Calculations on cubic In2Co21B6 (Fm-3m) with r2SCAN meta-GGA yield a net magnetization of 1.0 μB per atom. With r2SCAN meta-GGA, we obtain for a neutral Cu vacancy in Ba6CuAg (P-31c) a vacancy-induced Δμ_tot of 1.38 Bohr magnetons. With r2SCAN meta-GGA, we obtain for B2 ZnMn (Pm-3m) a ρ of 7.07 g/cc, a formation energy ΔEcp relative to the most competing phases of -10 meV per atom, an atomisation energy per atom of 2.46 eV per atom and a Fermi-level density of states of 0.37 per eV per atom. Calculations on orthorhombic TiCu2S4 (Imma) with r2SCAN meta-GGA yield a ΔHf of -0.8 eV per atom. With HSE06 hybrid DFT, we obtain for AgGaTe2 (I-42d) a calculated minimum vertical gap between the valence and conduction bands of 1.19 eV, a ρ of 5.82 g/cc and a formation energy ΔEcp relative to the most competing phases of -61 meV per atom. In the lab, it shows a band gap of 1.31 eV (chalcopyrite, 300 K, direct) and a density of 6.08 g/cm³ (chalcopyrite, 298 K). Calculations on the hexagonal In3CuSc5 (11-21) surface (P63/mcm) with r2SCAN+rVV10 yield a surface energy σ of 1.5 J/m². Calculations on a neutral lanthanum-site vacancy in orthorhombic IrLa3Ge2 (Pnma) with DFT (PBEsol) yield a vacancy-induced Δμ_tot of 0.00 Bohr magnetons. Calculations on kesterite SnBeCu2S4 with HSE06 hybrid DFT yield a net magnetization of 0.0 μB per atom. With r2SCAN meta-GGA, we obtain for tetragonal Ga2Pd9Fe (P4/mmm) a shear elastic modulus of 48 GPa and an elastic modulus of 131 GPa. With GW (G0W0@r2SCAN), we obtain for cubic Mg16GeC7 (Fm-3m) (start: r²SCAN) a calculated VBM–CBM gap of 0.7 eV. Calculations on hexagonal Ni5Ge2 (P63cm) with DFT (PBEsol) yield a mean atomic volume of 11 Å3/atom. Calculations on monoclinic SnCdAg2Se3S (Cm) with r2SCAN meta-GGA yield a mean atomic volume of 27 Å3/atom. With HSE06 hybrid DFT, we obtain for CaCu3Sn4O12 (Im-3) (remark: the magnetic order is undecided) a net magnetization of 0.1 μB per atom. Calculations on triclinic sodium pyrosulfate (P-1) with r2SCAN meta-GGA yield a crystal elongation from the Wulff construction of 1.1, a degree of flatness of the equilibrium particle shape of 1.49, a fractional area of the dominant set of symmetry-equivalent faces on the Wulff polyhedron of 32 %, a ⟨γ⟩_Wulff of 0.22 J/m², a formation energy of a 5 nm nanoparticle of -1.723 eV per atom and a sphericity of the equilibrium crystal shape of 0.841. With r2SCAN+rVV10, we obtain for In2SiI8 (C2/m) a ΔHf of -0.4 eV per atom. Calculations on monoclinic LiSiF5 (C2/c) with r2SCAN+rVV10 yield a ΔHf of -3.4 eV per atom. Calculations on orthorhombic Rb2Se5 (P212121) with a learned potential, on slabs that it relaxed and DFT didn't yield an area-weighted surface energy of the Wulff shape (MLIP-relaxed slabs, no DFT relaxation) of 0.24 J/m², a surface area share of the dominant form in the equilibrium morphology (slabs relaxed by ML potential, not DFT) of 26 %, a flatness of the equilibrium crystal shape from slabs relaxed with a machine-learning potential rather than DFT of 1.01, an equilibrium morphology elongation (slabs optimised with an ML potential, not with DFT) of 1.03 and a sphericity Ψ of the Wulff construction from slabs optimized with a machine-learned interatomic potential and not with DFT of 0.91. With r2SCAN, against HSE06's band edges, we obtain for an arsenic-for-oxygen substitution in monoclinic lithium triniobate (P21/c) a defect PL peak position of 2.79 eV and a defect capture barrier Eb (classical) of 3.22 eV. With r2SCAN+rVV10, we obtain for the bixbyite yttrium oxide (111) surface a surface energy σ of 1.2 J/m². When Y2O3 (cubic, Ia-3) is measured, the mean surface energy is 1.66 J/m² (surface enthalpy). Calculations on TcFe3Ga2 (Cmmm) with r2SCAN meta-GGA yield an average energy of a set of vacancies of 1.35 eV. Calculations on an oxygen interstitial defect in trigonal Hf2C (P-3m1) with r2SCAN meta-GGA yield an E_bind (single O interstitial) of 5.83 eV, a partial atomic volume of a single added O atom of -2.6 Å3 and a total magnetic moment of the cell with one extra O atom relative to the pristine cell of 0.00 Bohr magnetons. Calculations on LiAlSe2 (I-42d) with HSE06 hybrid DFT yield a calculated minimum vertical gap between the valence and conduction bands of 3.93 eV. In experiments on LiAlSe2 (Pna21), the band gap is 3.6 eV (powder, optical band gap). With r2SCAN meta-GGA, we obtain for rhombohedral magnesium hexafluorostannate (R-3) a ΔHf of -3.2 eV per atom. Calculations on Co2Si-type distrontium germanide with r2SCANh yield a mean atomic volume of 34 Å3/atom. In experiments on Sr2Ge (Pnma), the volume is 33.67 Å³/atom (diffraction). With r2SCAN meta-GGA, we obtain for the orthorhombic GaPd4Si (010) surface (Pmc21) a surface energy σ of 1.4 J/m². Calculations on In12(PClF5)(PF6)11 (Cm) with r2SCAN meta-GGA yield a calculated VBM–CBM gap of 4.9 eV. Calculations on chalcopyrite magnesium germanium phosphide with HSE06 hybrid DFT yield a calculated VBM–CBM gap of 2.1 eV. In the lab, MgGeP2 (sphalerite, F-43m) shows a band gap of 2.0 eV. With r2SCAN meta-GGA, we obtain for cubic SnTlTi6 (Pm-3) a net magnetization of 0.9 μB per atom. With r2SCAN meta-GGA, we obtain for the tetragonal CuTi3 (111) surface (P4/mmm) a WF of 3.7 eV. Calculations on orthorhombic InZnAgSe3 (C2221) with the study of doping limits (r2SCAN, against HSE06's band edges) yield a p-type Fermi level limit above Ev of 0.37 eV and an EC − EF at the n-type doping limit of -0.04 eV. With HSE06+D3, we obtain for CuHgSe2 (I-42d) a mean atomic volume of 23 Å3/atom. Calculations on monoclinic As2Te2S (P21/c) with the study of doping limits (r2SCAN+rVV10, against HSE06's band edges) yield a p-type Fermi level limit above Ev of 0.00 eV and an EC − EF at the n-type doping limit of 0.22 eV.